- Mn3CoSi4 [R3, No. 146], ε_[0001] = -1%, uniaxial: vdW-DF-cx density of states within about 0.2 eV of the Fermi level 0.723 states/eV per atom, spin polarisation near the Fermi level -7.11 %, largest spin moment on one atom 0.477 μB
- B2 IrAl [Pm-3m, No. 221]: PBE (remark: doubtful) density of states within about 0.2 eV of the Fermi level 0.255 states/eV per atom
- BaSi2 [P6/mmm, No. 191]: r2SCAN density of states within about 0.2 eV of the Fermi level 0.579 states/eV per atom, mean Fermi velocity 5.871 10⁵ m/s
- MoFeP2 [P-3m1]: SCAN density of states within about 0.2 eV of the Fermi level 0.547 states/eV per atom, mean Fermi velocity 3.347 10⁵ m/s
- PtPdGeSi [Pmn2_1, No. 31], +2% [001] uniaxial strain, lateral dimensions fixed: PBEsol density of states within about 0.2 eV of the Fermi level 0.275 states/eV per atom, energy relative to the unstrained cell 4.469 meV/atom, uniaxial stress, positive in tension 4.549 GPa
- W2Ag [Cmmm]: PBEsol density of states within about 0.2 eV of the Fermi level 0.463 states/eV per atom
- CuZr [Cmcm, No. 63], (100) biaxial strain, ε = -1.5%: PBEsol density of states within about 0.2 eV of the Fermi level 0.957 states/eV per atom, mean Fermi velocity 2.480 10⁵ m/s, energy relative to the unstrained cell 4.919 meV/atom, mean in-plane stress, positive in tension -2.696 GPa
- Cu4In [P-6m2], on the lattice of Ag4In: PBEsol density of states within about 0.2 eV of the Fermi level 0.390 states/eV per atom
- ScFeGe [P-62m, No. 189], +1.6% [0001] uniaxial strain, lateral dimensions fixed: PBE density of states within about 0.2 eV of the Fermi level 1.001 states/eV per atom, spin polarisation near the Fermi level -50.12 %, largest spin moment on one atom 2.010 μB, energy relative to the unstrained cell 1.882 meV/atom, uniaxial stress, positive in tension 2.442 GPa; vs expt.: unstrained ScFeGe (hexagonal Fe2P-type, P-62m): ordered moment 0.53 μB (single crystal, for Fe, 4 K, single-crystal neutron diffraction)
- layered LiMoO2 [R-3m]: PBEsol density of states within about 0.2 eV of the Fermi level 0.247 states/eV per atom, mean Fermi velocity 6.701 10⁵ m/s
- PbSi2C2Sn [Imm2]: PBEsol density of states within about 0.2 eV of the Fermi level 0.192 states/eV per atom
- TaNbCo6 [P-6m2, No. 187], ε_[11-20] = +1.5%, uniaxial: PBE density of states within about 0.2 eV of the Fermi level 1.007 states/eV per atom, energy relative to the unstrained cell 2.513 meV/atom, uniaxial stress, positive in tension 4.457 GPa
- fcc In: r2SCAN density of states within about 0.2 eV of the Fermi level 0.434 states/eV per atom, mean Fermi velocity 15.21 10⁵ m/s
- HfCrN2 [P-6m2, No. 187]: PBE (remark: doubtful) density of states within about 0.2 eV of the Fermi level 0.403 states/eV per atom
- HfWN2 [P-6m2, No. 187], ε_[0001] = -2.4%, uniaxial: PBE density of states within about 0.2 eV of the Fermi level 0.375 states/eV per atom, energy relative to the unstrained cell 6.742 meV/atom, uniaxial stress, positive in tension -7.669 GPa
- Mn3Fe3Ga2 [C2/m, No. 12], (010) biaxial strain, ε = +0.8%: PBEsol density of states within about 0.2 eV of the Fermi level 0.918 states/eV per atom, spin polarisation near the Fermi level 2.10 %, largest spin moment on one atom 1.922 μB, energy relative to the unstrained cell 0.471 meV/atom, mean in-plane stress, positive in tension 0.779 GPa
- gamma′-Ni3Al [Pm-3m], at 12 GPa: LDA (remark: doubtful: the smearing may have much effect on the result) density of states within about 0.2 eV of the Fermi level 1.083 states/eV per atom, mean Fermi velocity 2.221 10⁵ m/s, largest spin moment on one atom 0.002 μB; vs expt.: Ni3Al (cubic Cu3Au type (L1_2), Pm-3m) at ambient pressure: ordered moment 0.075 μB (for Ni, magnetisation)
- Au2Ag [P63/mmc]: optB88-vdW density of states within about 0.2 eV of the Fermi level 0.249 states/eV per atom
- W2MoSi6 [C2/m, No. 12], (001) biaxial strain, ε = -4.5%: LDA density of states within about 0.2 eV of the Fermi level 0.119 states/eV per atom
- RhRu2Ag [P3m1]: PW91 density of states within about 0.2 eV of the Fermi level 1.130 states/eV per atom, mean Fermi velocity 3.475 10⁵ m/s
- ReRu [P3m1, No. 156], (0001) biaxial strain, ε = +3%: PBEsol density of states within about 0.2 eV of the Fermi level 0.764 states/eV per atom, energy relative to the unstrained cell 51.88 meV/atom, mean in-plane stress, positive in tension 18.91 GPa
- ScTi3C4 [Cmmm, No. 65], using the ScTi3N4 cell parameters: AM05+U density of states within about 0.2 eV of the Fermi level 0.243 states/eV per atom
- La2Sc2SnSi [I4mm, No. 107], biaxially strained by +1% in the (001) plane, cell otherwise fixed: PBEsol density of states within about 0.2 eV of the Fermi level 1.391 states/eV per atom, energy relative to the unstrained cell 2.101 meV/atom, mean in-plane stress, positive in tension 1.294 GPa
- InNbS4 [R-3m, No. 166], P = 10 GPa: PBEsol (remark: doubtful) density of states within about 0.2 eV of the Fermi level 0.478 states/eV per atom
- MoRe [P3m1, No. 156], P = 16 GPa: optB88-vdW density of states within about 0.2 eV of the Fermi level 1.101 states/eV per atom, mean Fermi velocity 3.927 10⁵ m/s
- Mo2Ru3 [P-3m1, No. 164], P = 10 GPa: rSCAN density of states within about 0.2 eV of the Fermi level 0.912 states/eV per atom
- NiCu3 [Cmmm, No. 65], (100) biaxial strain, ε = +2.4%: PBEsol density of states within about 0.2 eV of the Fermi level 0.489 states/eV per atom, mean Fermi velocity 5.124 10⁵ m/s, energy relative to the unstrained cell 11.06 meV/atom, mean in-plane stress, positive in tension 6.963 GPa
- Ba2CaReS6 [I4/m, No. 87]: rev-vdW-DF2 density of states within about 0.2 eV of the Fermi level 0.498 states/eV per atom
- Ag5AuIn2 [C222, No. 21], ε_[010] = -0.8%, uniaxial: PBEsol (remark: doubtful: the k-mesh, or the interpolation on it, may be too coarse) density of states within about 0.2 eV of the Fermi level 0.305 states/eV per atom
- FeB-type TiSi [Pnma, No. 62]: BLYP (remark: doubtful: the average over energy may be far from the value at the Fermi level itself, and can even change the other way) density of states within about 0.2 eV of the Fermi level 0.349 states/eV per atom
- In2AlNAs2 [Imm2, No. 44], shear strain of +3.6% between the [001] and [010] directions: r2SCAN density of states within about 0.2 eV of the Fermi level 0.047 states/eV per atom, energy relative to the unstrained cell 3.741 meV/atom, shear stress 1.564 GPa
- Pb2RuTaO6 [P4/mmm, No. 123]: SCAN density of states within about 0.2 eV of the Fermi level 0.210 states/eV per atom, spin polarisation near the Fermi level -93.03 %, largest spin moment on one atom 0.768 μB